C10H6O6 (C2/c), 6 GPa / r2SCAN+D3(BJ) / volume per atom 8.0 A^3/atom; vs expt.: C10H6O6 (C2/c) at ambient pressure: volume 10.47 Å³/atom (296 K, diffraction)
fcc titanium / vdW-DF-cx / volume per atom 16.9 A^3/atom; vs expt.: Ti (P63/mmc): volume 17.66 Å³/atom (diffraction)
magnesium zinc mercury selenide MgZn2HgSe4 (C2) / GGA-PBEsol / volume per atom 24.8 A^3/atom
Ba2SiO4 (barium orthosilicate) (P21/m), (100)-plane biaxial strain: -3.6% / r²SCAN / volume per atom 17.1 A^3/atom; vs expt.: unstrained Ba2SiO4 (Pnma): volume 15.84 Å³/atom (diffraction)
vanadium ruthenium platinum silicide V2RuPt3Si4 (P-4m2), 15 GPa / r²SCAN / volume per atom 14.3 A^3/atom
Se (selenium) (C2/m), 6 GPa / vdW-DF2 / volume per atom 25.2 A^3/atom; vs expt.: Se (P21/c) at ambient pressure: volume 30.28 Å³/atom (diffraction)
W5Rh (P4/mmm) / r²SCAN / volume per atom 15.7 A^3/atom
eta-uranium trioxide / LDA+U / volume per atom 13.2 A^3/atom; vs expt.: UO3 (Pm-3m): volume 17.82 Å³/atom (diffraction)
nickel niobium sulfide Ni3Nb2S8 (P-3m1) / r2SCAN+D3(BJ) (remark: not the ground state) / volume per atom 19.9 A^3/atom
Sr2ScAuO6 (Fm-3m), at 3 GPa / r²SCAN / volume per atom 12.8 A^3/atom
intermetallic CuFe3PtNi (Pmm2), 2.5 GPa / HSE / volume per atom 12.7 A^3/atom
Pb4Zn2Se3Te3 (Cm), 1.5 GPa / CHGNet 0.3.0 (machine-learned potential) / volume per atom 30.1 A^3/atom
B1 indium phosphide / LDA / volume per atom 19.9 A^3/atom; vs expt.: InP (F-43m): volume 25.27 Å³/atom (diffraction)
indium bismuth antimonide In2BiSb (P21/m), (100)-plane biaxial strain: +0.75% / GGA-PBEsol / volume per atom 28.4 A^3/atom
RaSrSTe (P2/m), Pm ordering, 67% unlike pairs / r²SCAN / volume per atom 37.5 A^3/atom
Mg2GeSiO6 (Cc), +2.4% uniaxial deformation along [001] / GGA-PBEsol / volume per atom 10.7 A^3/atom